DFT results

DFT-PBE predicts that RbLa2F7 (P-1) has a ΔEf of -3.81 eV atom⁻¹.
DFT (r2SCAN) gives zinc hexafluorostannate (ZnSnF6) (R-3) a volume of 13.3 Å³ per atom. Measurements on it find a volume of 13.55 Å³/atom (diffraction).